Computed values

| crystal | space group | system | functional | calculated band gap [eV] | lab value |
|---|---|---|---|---|---|
| defect chalcopyrite zinc thiogallate | - | - | HSE06@PBE | 3.55 | - |
| GaIn₂P₃ | I-4m2 | - | PBEsol | 0.76 | - |
| Pb₄HgRh | I422 | uniaxially strained by +0.75% along [100] | PBE | 0.00 | - |
| sodium chromite (NaCrO₂) | C2/m | uniaxially strained by +1.5% along [001] | PBE | 1.82 | - |
| AgCuCl₂ | P-4m2 | under 3 GPa pressure | PBE0 | 2.75 | - |
| NaGe₃P₃ | Pmc2₁ | -3% (001) biaxial strain | PBE | 1.09 | unstrained NaGe3P3 (Pmc21): optical gap 2.06 eV (at an unstated temperature, by diffuse reflectance) |
| K2PbSiTe4 | C2/m | - | r2SCAN | 0.00 | - |
| wurtzite cadmium telluride | - | +1.6% biaxial (0001) strain at constant perpendicular cell length | HSE06@PBE | 1.44 | CdTe (P63mc): band gap 1.47 eV (film, UV-Vis absorption) |